Formula  Space group  Case  Theory  Result  experiment
Cs2 Ni1 Se4 Ta1  C2/c, #15  -  HSE06  calculated VBM–CBM gap 2.4 eV  -
Li4SrBr6  Cmcm  -  r²SCAN  electron m* (∥ a) 0.46 m_0; conduction-band effective mass along b 0.83 m_0; c-axis electron effective mass 27 m_0  -
Si2C3H6Cl4  P-1  -  r²SCAN+rVV10  mean Bader basin volume V_Bader of Si 4.6 Å3; mean Bader basin volume V_Bader of C 13.3 Å3; mean Bader basin volume V_Bader of H 6.7 Å3; mean Bader basin volume V_Bader of Cl 33.6 Å3  -
F8 Gd1 Li1 U1  I-4, #82  -  r²SCAN+U  magnitude of e²qQ/h at the Gd site 53.6 MHz; highest pure quadrupole resonance frequency of gadolinium 26.9 MHz  -
Br5 In2 Li1 Mn1  Cmc2_1, #36  -  HSE06  calculated VBM–CBM gap 2.3 eV  -
Ag6 Al3 Sr2  R-3c, #167  -  r²SCAN  worst-axis resistivity scaling figure of merit ρ0 × λ 29.7 ×10⁻¹⁶ Ω m²  -
Ti2VPt5  Ibam  -  r²SCAN  Fermi-level density of states 0.64 per eV per atom  -
Co1 Hf1 Rh1 Zr1  F-43m, #216  -  r²SCAN  ratio of absorption cross-section to particle volume for a small sphere suspended in water at wavelengths of 400 to 700 nm 14 μm²/μm³; ratio of absorption cross-section to particle volume for a small sphere suspended in water at wavelengths of 700 to 1350 nm 7.2 μm²/μm³  -
cubic perovskite SrFeO3  Pm-3m  -  r²SCAN+U  net magnetization 0.82 T; DOS spin polarization at EF 97 %  saturation moment per atom = 0.7 μB (in a saturating field, 4 K, pulsed-field magnetization along [111])
Nb2 Ra3 S7  I4/mmm, #139  -  r²SCAN+rVV10  partial DOS of Ra 6d states at EF per eV and Ra atom 0.044; partial DOS of Nb 4d states at EF per eV and Nb atom 0.93; partial DOS of S 3p states at EF per eV and S atom 0.085  -
C4H6K2MoO11  P2_1, #4  -  r²SCAN+U+rVV10  mean Bader basin volume V_Bader of K 19.6 Å3; mean Bader basin volume V_Bader of Mo 8.9 Å3; mean Bader basin volume V_Bader of H 4.1 Å3; mean Bader basin volume V_Bader of C 6.2 Å3; mean Bader basin volume V_Bader of O 15.6 Å3  -
Zn4(C2O4)(PO4)2·2H2O  P2_1/c, #14  -  r²SCAN+rVV10  electron occupation of the 3d subshell per zinc atom 10; occupied Zn 3d band centre relative to the VBM -3.99 eV; electron occupation of the 1s subshell per hydrogen atom 0.4; occupied H 1s band centre relative to the VBM -7.31 eV; electron occupation of the 2p subshell per carbon atom 1.8; occupied C 2p band centre relative to the VBM -6.64 eV  -
Cs1 Mo2 O8 Pr1  Pccm, #49  -  r²SCAN  hole effective mass along the c axis 1.3 m_0; a-axis hole mass mh,a 17 m_0  -
As1 Sb2 Te1 Y4  P2/m, #10  -  r²SCAN+rVV10  Drude plasma frequency 3.66 eV; rms electron group velocity at EF 7.89 ×10⁵ m/s; product of resistivity and mean free path 29.1 ×10⁻¹⁶ Ω m²; smallest intraband plasma frequency 3.58 eV; highest plasma frequency ωp in any direction 3.72 eV; figure of merit ρλ along the optimal transport axis 28.5 ×10⁻¹⁶ Ω m²  -
F6 Pt1 Tl1  R-3, #148  -  r²SCAN  shortest Pt–F bond length 1.90 Å; shortest Tl–F bond length 2.19 Å  -
Ag3 Al4 La2 Sn1  P-4m2, #115  recoil-free γ-ray resonance absorption by tin-119  r²SCAN  chemical isomer shift of tin relative to SnO2 or CaSnO3 1.81 mm/s; quadrupole splitting (QS) at the Sn site 0.88 mm/s; EFG Vzz (Sn) -10.6 ×10²¹ V/m²; EFG asymmetry (Sn) 0.00  -
Co1 F7 La1  P2_1/c, #14  -  r²SCAN+U shifted to the HSE06 gap  static index of refraction (electronic only) 1.68; electronic part of the relative permittivity (εel) 2.81; real refractive index (589 nm) 1.72; birefringence in the long-wavelength limit 0.028; birefringence (λ = 589 nm) 0.032; Abbe value 22  -
Ge3 La2 Li1 Pt4  P-4m2, #115  -  r²SCAN  interband imaginary permittivity ε″ at 0.5 eV 58; interband imaginary permittivity ε″ at 0.75 eV 52; interband imaginary permittivity ε″ at 1 eV 26; interband imaginary permittivity ε″ at 1.25 eV 21; interband imaginary permittivity ε″ at 1.5 eV 19; interband imaginary permittivity ε″ at 2 eV 12  -
Ag1 Al5 Se8  P-42m, #111  -  HSE06  calculated direct band gap 2.56 eV; calculated Eg^SOC 2.25 eV  -
EuZnB5O10  P21/c  -  r²SCAN  hole effective mass along the b axis 7.7 m_0; mh* (10° from a*) 14 m_0; hole mass 10° off the c-axis 24 m_0  -
Pt2 Rh4 V1  C2/m, #12  -  r²SCAN  worst-axis resistivity scaling figure of merit ρ0 × λ 13.2 ×10⁻¹⁶ Ω m²  -
Cr1 O6 Pa1 Ra2  Fm-3m, #225  -  HSE06  maximum absolute site-projected moment within Cr spheres 2.51 μ_B  -
MoMn3Pd12  P4/mmm  -  r²SCAN  Drude plasma frequency 3.09 eV; rms electron group velocity at EF 2.95 ×10⁵ m/s; product of resistivity and mean free path 17.9 ×10⁻¹⁶ Ω m²; smallest intraband plasma frequency 2.30 eV; highest plasma frequency ωp in any direction 3.41 eV; figure of merit ρλ along the optimal transport axis 15.1 ×10⁻¹⁶ Ω m²  -
Ba2 Fe2 Ge2 N1  C2/m, #12  -  r²SCAN  EFG Vzz (Ge) 5.70 ×10²¹ V/m²; EFG asymmetry (Ge) 0.61; magnitude of e²qQ/h at the Ge site 27.0 MHz; highest pure quadrupole resonance frequency of germanium 4.36 MHz; EFG Vzz (N) -1.75 ×10²¹ V/m²; EFG asymmetry (N) 0.22  -
La3 Pu1 S8 Tl4  R-3m, #166  -  r²SCAN+rVV10  magnitude of the Pu spin magnetic moment with spin-orbit coupling 4.55 μ_B  -
Ag3 Pd3 Pt1  R-3, #148  -  r²SCAN  mean Bader basin volume V_Bader of Pd 15.7 Å3; mean Bader basin volume V_Bader of Pt 18.1 Å3; mean Bader basin volume V_Bader of Ag 15.3 Å3  -
C7H5N3O6  P-1  -  r²SCAN+rVV10  electron occupation of the 2p subshell per nitrogen atom 1.9; occupied N 2p band centre relative to the VBM -7.32 eV  -
Fe2 Mg1 O6 Pd1  R3, #146  -  r²SCAN+U  shear modulus 89.5 GPa; Young modulus 234 GPa; ν 0.31; ρ_calc 5.45 g cm⁻³; incompressibility K 200 GPa; universal anisotropy index A^U 0.11  -
BaMgSb2  I4/mmm  -  r²SCAN+rVV10  shear modulus 28.4 GPa; Young modulus 68.4 GPa; ν 0.21; ρ_calc 5.25 g cm⁻³; incompressibility K 38.3 GPa; universal anisotropy index A^U 0.13  -
Br8 Pb2 Pu1 Tl1  P2/m, #10  -  r²SCAN+U  electron occupation of the 6s subshell per thallium atom 2.0; occupied Tl 6s band centre relative to the VBM -3.44 eV; electron occupation of the 6p subshell per thallium atom 0.8; electron occupation of the 6s subshell per lead atom 2.0; occupied Pb 6s band centre relative to the VBM -6.96 eV; electron occupation of the 6p subshell per lead atom 1.3  -
Ag1 Sb6 Te10  R-3m, #166  -  r²SCAN+rVV10  free-carrier plasma energy without interband screening 1.51 eV; minimum Drude plasma frequency over polarization directions 0.83 eV; energy of the lowest plasmon mode 16.35 eV; fraction of incident sunlight absorbed by an opaque specimen 37 %; luminous transmittance T_lum for a 10 nm thin film 9 %; width of the energy range where the principal components of Re ε differ in sign 0.00 eV  -
F6 Pt1 Rb1  P-1, #2  -  HSE06  calculated direct band gap 1.58 eV  -